Calculated properties

Calculations on delafossite AgInO2 with HSE06 hybrid DFT yield a formation energy of -1.07 eV/atom.
Calculations on NaSb (P21/c) with optB88-vdW yield a formation energy of -0.38 eV/atom. In the lab, it shows a formation enthalpy of -66.2 kJ/mol, or -0.343 eV per atom (at 298 K).